DFT results

| Crystal | Space group | Case | Theory | Result | observed |
|---|---|---|---|---|---|
| GaAlO3 | R-3c | - | DFT (PBEsol) | volume 9 Å^3/atom | - |
| BaCaZr2O6 | Cmmm | - | WC | effective mass of electrons 0.52 m_e | - |
| rhombohedral GeIn$_2$S$_2$Te$_2$ | R3m | - | rVV10 | density 5.454 g/cm^3; mean nearest-neighbour distance 2.764 Å; lattice parameter a 3.788 Å; c-axis length 45.68 Å; average first-shell bond length around the In site 2.927 Å | - |
| tetragonal Sr$_2$ZrPbO$_6$ | P4/mmm | using the Sr$_2$TiPbO$_6$ cell parameters | HSE06 hybrid DFT | calculated bandgap energy 2.3 eV | - |
| Co2FeTl | Fm-3m | - | DFT (PBE) | net magnetic moment μ 1.3 μB/atom | - |
| tetragonal Pt$_6$PbSb | P4/mmm | - | DFT (PBE) | lattice parameter a 4.117 Å; c-axis length 8.170 Å; density 17.98 g/cm^3; mean nearest-neighbour distance 2.872 Å; minimum first-shell coordination distance d$_{min}$ of Pt 2.859 Å; longest Pt–X distance (X = first-shell neighbor) 2.941 Å | - |
| tetragonal PbSc$_2$ZrO$_6$ | P4/mmm | - | DFT (PBEsol) | volume 12 Å^3/atom | - |
| Al3V3N8 | P-6 | -0.8% uniaxial strain along [1-100] | MACE-MPA-0 (machine-learned potential) | total energy per atom referenced to zero strain 0.216 meV atom⁻¹; uniaxial stress (tension positive) -0.659 GPa | - |
| LuNbP2I2 | Pm | +4.5% biaxial strain in the (100) plane | HSE06@PBE | calculated bandgap energy 1.7 eV | - |
| cubic MgTi$_2$O$_4$ | - | at p = 2.5 GPa | DFT (PBEsol) | density of electronic states g(E) within roughly 0.4 eV on either side of the Fermi level 0.558 states/eV per atom | - |
| rhombohedral Ge$_3$SiO$_8$ | R$\bar{3}$ | - | DFT (PBE) | volume 9 Å^3/atom | - |
| orthorhombic AgCuIn$_2$Se$_4$ | Fmm2 | - | DFT (PBEsol) | E − E(I$\bar{4}$ ordering) 1.015 meV atom⁻¹ | - |
| SrAl2PbO6 | P4/mmm | at 12 GPa | PW91 | volume 10 Å^3/atom | - |
| monoclinic CoZrNi$_2$Si$_4$ | Pm | - | DFT (PBEsol) | density 6.064 g/cm^3; mean nearest-neighbour distance 2.319 Å; lattice parameter a 5.305 Å; lattice constant b 3.656 Å; c-axis length 5.483 Å; β (conventional cell) 102.0 degrees | - |
| trigonal LaAgOS | P3m1 | at p = 1.5 GPa | DFT (PBEsol) | volume 21 Å^3/atom | LaAgOS (P4/nmm) at ambient pressure: volume = 18.74 Å³/atom (diffraction) |
| zinc-blende BP | F-43m | -1.5% uniaxial strain along [111] | GLLB-SC | calculated bandgap energy 1.6 eV | unstrained BP (F-43m): band gap = 2.0 eV (300 K) |
| monoclinic W$_4$Se$_7$Te | Cm | (100) biaxial strain, ε = +2.4% | PBE+D3(BJ) | lattice parameter a 26.33 Å; lattice constant b 3.387 Å; c-axis length 5.860 Å; density 9.227 g/cm^3; mean nearest-neighbour distance 2.566 Å; minimum first-shell coordination distance d$_{min}$ of Te 2.719 Å | - |
| orthorhombic FeCo$_2$Ni$_4$Au | Pmm2 | +2% (100) biaxial strain, out-of-plane dimension fixed | DFT (PBEsol) | mean nearest-neighbour distance 2.486 Å; minimum first-shell coordination distance d$_{min}$ of Ni 2.452 Å; longest Ni–X distance (X = first-shell neighbor) 2.691 Å | - |
| ZnIn2Te4 | I-4 | at 6 GPa | PET-OMat-S (machine-learned potential) | volume 30 Å^3/atom | - |
| RuFe4B2Si | I4/mcm | - | DFT (PBE) | E$_f$ -0.3 eV per atom | - |
| tetragonal FeNiB$_2$ | I$\bar{4}$m2 | (100) biaxial strain, ε = +3.6% | vdW-DF-C09 | density of electronic states g(E) within roughly 0.2 eV on either side of the Fermi level 0.635 states/eV per atom; degree of spin polarisation around E$_F$ -27.09 %; largest on-site spin moment 1.394 μB | - |
| hexagonal La$_4$MgOS$_6$ | P6$_3$mc | +1% axial strain in the [0001] direction | MACE-MPA-0 (machine-learned potential) | volume 22 Å^3/atom | - |
| cubic Cd$_4$Te$_3$Se | P$\bar{4}$3m | applied [001]–[110] shear of +3.6% | HSE06@PBE | calculated bandgap energy 1.2 eV | - |
| hcp Al | P6$_3$/mmc | (0001) biaxial strain, ε = -2.4% | MEAM (force field) | lowest q = 0 optical phonon frequency ν$_{opt}$ (minus sign if imaginary) 116.7 cm-1 | - |